DFT results

When Pr2Ti2O7 (praseodymium titanate) in P21 is calculated with HSE06 hybrid DFT, the mean atomic volume is 12.5 Å³/atom.
When Sr2ZnMoO6 in P21/c is calculated with r2SCAN meta-GGA, the mean atomic volume is 12.4 Å³/atom. Experiment gives Sr2ZnMoO6 (I4/m) a volume of 12.46 Å³/atom (diffraction).
We ran r2SCAN+rVV10 on NdMg5Sb4 in P-3m1 and found that its mean atomic volume is 27.0 Å³/atom.
When Ni3Ir in Pnma is calculated with r2SCAN meta-GGA, the mean atomic volume is 11.7 Å³/atom.
We ran r2SCAN+rVV10 on Mo3N2 in Fddd and found that its mean atomic volume is 11.1 Å³/atom.
We ran r2SCAN+rVV10 on Tl6SnBr8 in Fm-3m and found that its mean atomic volume is 38.0 Å³/atom.
When MoCd7Sn8Sb8As8 in P1 is calculated with r2SCANh, the mean atomic volume is 30.9 Å³/atom.
When Sr2NiRh in R3m is calculated with r2SCAN meta-GGA, the mean atomic volume is 30.8 Å³/atom.
When Hf8GeTe7Se32 in C2/m is calculated with DFT-LDA, the mean atomic volume is 24.6 Å³/atom.
We ran r2SCAN+rVV10 on BaYIn2 in P4/mmm and found that its mean atomic volume is 31.4 Å³/atom.
When Hf2ZrN in Cmmm is calculated with r2SCAN meta-GGA, the mean atomic volume is 17.6 Å³/atom.
We ran r2SCAN meta-GGA on NaNi2Al in P63/mmc and found that its mean atomic volume is 18.5 Å³/atom.
When Ti4TaC5 in I4/mmm is calculated with r2SCAN meta-GGA, the mean atomic volume is 10.4 Å³/atom.
When YRh3B2 in P6/mmm is calculated with r2SCAN+rVV10, the mean atomic volume is 13.0 Å³/atom.
We ran HSE06 hybrid DFT on La3YO6 in R-3 and found that its mean atomic volume is 17.4 Å³/atom.
We ran r2SCANh on ordered Ba0.5Sr0.5TiO3 in P4/mmm and found that its mean atomic volume is 12.2 Å³/atom.